Computed values

Ir₄In₄AlB (space group #12); SCAN (remark: doubtful: it includes the strain energy of another functional's geometry); formation energy from the elements -0.4 eV atom⁻¹
CaSr₅As₄ (space group #164); r²SCAN; volume per atom 32 A^3/atom
V₄GaSiC₂ (space group #187); HSE06; density of states within about 0.2 eV of the Fermi energy 0.323 states/eV per atom; shear modulus (VRH average) 128.8 GPa; VRH Young's modulus 321.8 GPa; elastic tensor component C11 342.6 GPa; elastic tensor component C12 110.0 GPa; elastic tensor component C13 172.0 GPa
AlCl3 (space group R-3), at 4.5 GPa; vdW-DF2; volume per atom 20 A^3/atom; vs experiment: AlCl3 (C2/m) at ambient pressure: volume = 22.09 Å³/atom (diffraction)
Ga₂SSe₂ (space group #9); PBE0; calculated lowest direct bandgap 3.284 eV
MgAl₂Te₄ (space group #166); PET-OMat-S+D3(BJ) (machine-learned potential); B0 27 GPa
BaLaPd₂Ga₂ (space group #164); HSE06; density of states within about 0.2 eV of the Fermi energy 0.580 states/eV per atom
SrPdMnGe₂ (space group #22); HSE06; calculated band gap 0.0 eV
Nb2Mo2SSe7 (space group P3m1); rVV10; formation energy from the elements -0.7 eV atom⁻¹
Ca₄As₂BrI (space group #166), +4.5% shear strain between [11-20] and [1-100]; PBEsol; low-frequency dielectric constant 14
C49-titanium disilicide, +3% uniaxial strain along [001]; PBEsol; density of states within about 0.2 eV of the Fermi energy 0.270 states/eV per atom; strain energy per atom 10.15 meV per atom; uniaxial stress σ (positive in tension) 7.668 GPa
Zn₃S₂Se (space group #119); LDA; calculated lowest direct bandgap 1.522 eV
ZnLuGaSe₂STe (space group #1); HISS; lowest optical phonon frequency at Γ (imaginary shown as negative) 49.48 cm⁻¹
Ca3In2O6 (space group I4/mmm); MACE-MPA-0 (machine-learned potential) (remark: without LO-TO splitting); ω_max(Γ) 638 cm⁻¹
zinc-blende mercury selenide; PBEsol (remark: without LO-TO splitting); ω_max(Γ) 123 cm⁻¹; vs experiment: highest zone-centre phonon = 132 cm⁻¹ (far-infrared reflectivity)
LaAgSi (space group #119); r²SCAN; bulk resistivity at room temperature 109 μΩ cm
TaVIr₂O₈ (space group #71), +1% biaxial strain in the (001) plane, other dimensions held; N12; magnetization M 0.0 μ_B/atom
Cd₃ZnS₂Te₂ (space group #160); Stillinger-Weber (force field); elastic tensor component C44 26.13 GPa; Poisson's ratio (Voigt–Reuss–Hill average) 0.282; longitudinal sound speed in the polycrystalline material 4.094 km/s; vt (polycrystal) 2.255 km/s; Debye temperature (elastic) 247.0 K
strontium peroxide (SrO₂) (space group #63), +2.25% uniaxial strain along [001]; evGW@r2SCAN; calculated band gap 6.4 eV
ZnSnAsSb (space group #9); PBEsol; lowest optical phonon frequency at Γ (imaginary shown as negative) 49.49 cm⁻¹
Ba₃SrAg₄Se₆ (space group #8), -1.5% biaxial strain in the (100) plane, other dimensions held; PET-OMat-S (machine-learned potential); strain energy per atom 4.030 meV per atom; half-trace of the in-plane stress tensor (compression negative) -1.576 GPa
WAg3 (space group Pmmm); SG4; lowest optical phonon frequency at Γ (imaginary shown as negative) 56.19 cm⁻¹
ZrTiTe₄ (space group #10), -3% uniaxial strain along [001]; rVV10; strain energy per atom 5.853 meV per atom; uniaxial stress σ (positive in tension) -2.082 GPa
RbNa2CuO2 (space group I4/mmm); optB88-vdW; calculated lowest direct bandgap 2.215 eV
WTaNbRu₃ (space group #99); PBEsol; volume per atom 15 A^3/atom
Sc₃ZnO (space group #176); HSE06; density of states within about 0.2 eV of the Fermi energy 0.876 states/eV per atom
HfZrSiGeO₈ (space group #119); r2SCAN+D3(BJ)-ATM; low-frequency dielectric constant 13
V₄I₃Br₅ (space group #8); rVV10 (remark: not the ground state); magnetization M 1.0 μ_B/atom
BeCd3S2Se2 (space group R3m); HSE06; calculated band gap 1.8 eV
InGaSb₂ (space group #21); r²SCAN; density of states within about 0.2 eV of the Fermi energy 0.359 states/eV per atom; mean magnitude of the group velocity on the Fermi surface 11.36 10⁵ m/s
YTeI (space group Pmmn); r2SCAN+rVV10; volume per atom 38 A^3/atom
Pd5GeP (space group P4/mmm); r²SCAN; density of states within about 0.2 eV of the Fermi energy 0.432 states/eV per atom